Simulation summary

1. ZnInGaGeN4 (No. 6), fixed ZnInGaSnN4 cell: HISS+SOC calculated electronic band gap 1.74 eV
2. Li2TlAsI6 (No. 148), -1% [0001] uniaxial strain: WC strain energy Es 0.164 meV per atom, uniaxial stress σ (positive in tension) -0.130 GPa
3. AgSn2P3 (No. 9): PBEsol enthalpy of formation 0.01 eV per atom
4. Ca2Fe4B4ON (No. 65): LDA net magnetic moment μ 0.42 μ_B/atom
5. SiS2 (P42/nmc), on the lattice of GeS2: LDA calculated electronic band gap 1.25 eV
6. RbH2SeI (No. 51): r²SCAN unit-cell edge length a 10.15 Å, b 5.323 Å, length of lattice vector c 6.256 Å, crystallographic density Dx 2.883 g/cm³, average nearest-neighbor distance 2.188 Å, average bond length from Se to its 2 closest atoms 1.480 Å
7. CsAcS2 (No. 194): PBEsol compression modulus 37 GPa
8. ordered Sn0.25Ge0.75O2 (No. 12): HSE06 calculated smallest direct gap 3.332 eV
9. triiron aluminide (No. 225), under biaxial strain of +2% in the (001) plane, other dimensions fixed: SevenNet-0 (machine-learned potential) strain energy Es 8.438 meV per atom, average in-plane stress (tensile positive) 5.460 GPa
10. Y2InCu3O6 (No. 12): DD-RSH-CAM+SOC calculated smallest direct gap 4.093 eV
11. nickel monoboride (No. 194): HSE06 mean atomic volume 8.4 Å³/atom [expt.: NiB (Cmcm): volume 8.02 Å³/atom (diffraction)]
12. Pb2FeWO6 (No. 225), fixed Ba2FeWO6 cell: LAK average DOS within approximately ±0.2 eV of the Fermi level 0.226 states/eV per atom, spin polarization near the Fermi level -100 %, largest local magnetic moment (spin contribution) 3.915 μB
13. Co3PdGeSi3 (No. 146): PET-OMat-S (machine-learned potential) compression modulus 181 GPa
14. CaBi2SO3 (No. 8): DD-r²SCANH calculated electronic band gap 3.37 eV
15. Sr2CdO3 (No. 71): GW (G0W0@r²SCAN) calculated smallest direct gap 3.569 eV
16. Na2PbGeTeSe3 (No. 8): PBEsol (remark: doubtful) low-frequency dielectric constant 30.4
17. ilmenite-type MgMnO3: AM05+SOC (remark: not the ground state) net magnetic moment μ 0.60 μ_B/atom
18. WRuIr2 (No. 63): PET-MAD-S 1.6 (machine-learned potential) (remark: without LO-TO splitting) highest Γ-point phonon frequency 237 1/cm
19. YVB4 (No. 191): r²SCAN average DOS within approximately ±0.2 eV of the Fermi level 0.203 states/eV per atom, direction-averaged Drude plasma frequency 4.026 eV, intraband plasma frequency ωp (E ∥ ab) 4.509 eV, free-carrier plasma energy in the c direction 2.822 eV, directionally averaged resistivity–mean free path product 16.82 10⁻¹⁶ Ω m², ab-plane ρ × λ 13.48 10⁻¹⁶ Ω m²
20. MgCd2SeSTe (No. 8): PBEsol (remark: doubtful) average electronic part of the relative permittivity 6.579, orientationally averaged refractive index in the long-wavelength limit 2.565
21. Sr8N4Se (No. 216): r²SCAN (remark: doubtful) me* 1.15 m_e
22. Ag2HgGeTe4 (No. 121), (100) plane strained biaxially by +1%: HSE06 mean atomic volume 32.6 Å³/atom
23. AgAu4Sn (F-43m): MACE-MPA-0 (machine-learned potential) lowest optical-branch frequency at the BZ center (negative for an imaginary mode) -40.56 1/cm
24. YAgSe2 (No. 12), (010) plane strained biaxially by -1%: PBEsol mean atomic volume 24.5 Å³/atom
25. barium molybdate (No. 63): LDA mean atomic volume 17.8 Å³/atom [expt.: BaMoO4 (I41/a): volume 16.67 Å³/atom (298 K, diffraction)]
26. Pt6SnPb5 (No. 155), (0001) plane strained biaxially by -0.75%: r²SCAN lowest optical-branch frequency at the BZ center (negative for an imaginary mode) 54.37 1/cm
27. In2Al2N3As (No. 35): MS1 enthalpy of formation -0.34 eV per atom
28. Ba3Fe2S6 (No. 139): PBEsol (remark: not the ground state; without LO-TO splitting) highest Γ-point phonon frequency 350 1/cm
29. C15 ZrCo2 (No. 227), -1.6% [001] uniaxial strain: HISS average DOS within approximately ±0.2 eV of the Fermi level 0.635 states/eV per atom
30. L12 TiIr3 (Pm-3m): LDA average DOS within approximately ±0.2 eV of the Fermi level 0.666 states/eV per atom, average vF 4.998 10⁵ m/s
31. yttrium sesquiselenide (No. 15): evGW0@r²SCAN calculated electronic band gap 2.48 eV
32. germanium oxide (No. 33): PBEsol compression modulus 20 GPa [expt.: GeO2 (rutile, P42/mnm): bulk modulus 265 GPa (single crystal, isothermal, K' assumed 4, diamond anvil cell XRD)]